How well do first-principles methods describe CrB-type NdPt?

Volume
- lab: 23.51 Å³/atom (diffraction)
- calculated, PBEsol: 22.88 Å³/atom
- calculated, MACE-MPA-0 (machine-learned potential): 24.47 Å³/atom
- calculated, PBE: 24.47 Å³/atom
- calculated, r2SCAN: 24.05 Å³/atom